First-principles data

compound	space group	system	theory	remark	result	measured
NbHgS<sub>2</sub>	P-6m2, No. 187	(0001) face	DFT-PBE	-	E<sub>surf</sub> 0.07 J m-2	-
GaPtY<sub>2</sub>	Amm2, No. 38	-	DFT-r2SCAN	-	mean atomic volume 22.8 Å3/atom	-
MgLiNaSe<sub>2</sub>	P3m1, No. 156	-	r2SCAN+U ΔSCF (by force constants at a structure that a learned potential relaxed and DFT didn't)	-	emission linewidth of Eu²⁺ at room temperature 179 meV	-
LiBeN	R-3m	(0001) surface	DFT-r2SCAN	-	ionisation energy 2.13 eV	-
Bi<sub>2</sub>Th	P4/nmm, No. 129	-	DFT-PBE	-	formation enthalpy -0.54 eV per atom	-
L10 PdFe	-	interstitial H atom (H<sub>i</sub>)	DFT-r2SCAN	-	interstitial hydrogen binding energy -0.22 eV; volume change on inserting one H atom 2.3 Å3; ΔM<sub>tot</sub> of the cell on adding one H atom -0.31 μ_B; total moment difference M<sub>tot</sub>(host) − M<sub>tot</sub>(host + one H atom) 0.31 μ_B	-
Al<sub>2</sub>BaGe<sub>2</sub>	Pnma, No. 62	-	DFT-r2SCAN	-	mean atomic volume 24.1 Å3/atom	volume 23.98 Å³/atom (diffraction)
(Zn, Ag) co-doped CuBr–50% CuI (10^16.4 cm⁻³ Zn, 10^18.4 cm⁻³ Ag) annealed at 200 °C after growth at 200 °C in 10^−3 bar of hydrogen at anion share 1	-	-	VASP (PBEsol with hybrid band edges)	hydrogen from H2 or its compound with the anion, whichever gives it the lower chemical potential	log₁₀ of the hole density in cm⁻³ 18.18; log10 of the compensating charge density in cm⁻³ 17.38	-
ZnTe doped to 10^17.25 cm⁻³ with nitrogen and grown at 1000 °C in 10^0 bar of hydrogen with the anion chemical potential a fraction 0.25 of the way from the anion-poor to the anion-rich limit	-	-	our DFT code (r2SCAN)	-	log₁₀ of the hole density in cm⁻³ 18.17; log10 of the solubility limit in cm⁻³ 18.66; dopant supersaturation -0.428 eV	-
10^17 cm⁻³ Be-doped GaP from growth at 900 °C and anion share 0.6	-	-	our DFT code (r2SCAN)	-	log₁₀ of the hole density in cm⁻³ 16.98; acceptor binding energy 0.0392 eV; dopant supersaturation -1.24 eV	-
IrZr<sub>2</sub>	I4/mmm, No. 139	(103) face	DFT-PBE	-	E<sub>surf</sub> 1.55 J m-2	-
LaRb<sub>2</sub>BrF<sub>4</sub>	P4/mmm, No. 123	-	r2SCAN+D3	-	mean atomic volume 21.8 Å3/atom	-
Nb<sub>2</sub>Zr<sub>2</sub>Ca<sub>3</sub>N<sub>8</sub>	C2, No. 5	-	DFT (LDA)	-	formation enthalpy -1.62 eV per atom	-
Si: the Si(001) surface with 1 Ge, 4 O and 1 H added, and 1 Si removed, structure b84cb2	-	-	our DFT code (PBEsol)	-	total energy change from the initial state -0.32 eV	-
TlPd<sub>5</sub>P	P4/mmm, No. 123	-	DFT-r2SCAN	-	formation enthalpy -0.45 eV per atom	-
InAsO<sub>3</sub>	R-3, No. 148	-	vdW-DF3-opt2	-	computed bandgap energy 0.69 eV	-
GaInPAs grown anion-first on Ga<sub>3</sub>InAs<sub>4</sub> that is strained by +0.2%	-	-	DFT-PBEsol	-	absolute value of the barrier strain 0.217 %	-
ecandrewsite (TiZnO<sub>3</sub>)	-	-	DFT-HSE06	-	computed bandgap energy 4.77 eV	band gap 3.1 eV
Hg displaced from its lattice site in InSb at −1% strain	-	-	VASP (LDA)	-	E<sub>d</sub> 5.03 eV; knock-on threshold electron energy 344 keV; E<sub>f</sub>(FP) 2.28 eV; activation energy E<sub>a</sub> for return to the lattice site 0.205 eV	-
Al<sub>4</sub>ThC<sub>4</sub>	I4/m, No. 87	-	r2SCAN+rVV10	-	mean atomic volume 12.5 Å3/atom	-
GaPdCl<sub>5</sub>	Pnna, No. 52	-	a learned potential, on a structure that the potential relaxed and DFT didn't	-	volume after relaxation with a machine-learning interatomic potential instead of DFT 25.85 Å3/atom; MLIP formation energy (MLIP-relaxed structure, no DFT relaxation) -0.993 eV per atom; ML-potential decomposition energy (negative if stable, structure relaxed by the potential and not by DFT) 58 meV per atom	-
Rh<sub>2</sub>CaP<sub>2</sub>	I4/mmm, No. 139	-	DFT-r2SCAN	-	mean atomic volume 15.6 Å3/atom	-
Sn<sub>6</sub>Ni<sub>6</sub>Ta<sub>5</sub>	Cm, No. 8	(001) face	DFT-r2SCAN	-	adsorption energy E<sub>ads</sub> of Cl at the r2SCAN level -2.94 eV; adsorption energy of OH calculated with the r²SCAN functional -2.53 eV; r2SCAN adsorption energy of Cl relative to that of OH -0.41 eV	-
Ni<sub>2</sub>GeTe	P3m1, No. 156	-	DFT-r2SCAN	-	mean atomic volume 18.5 Å3/atom	-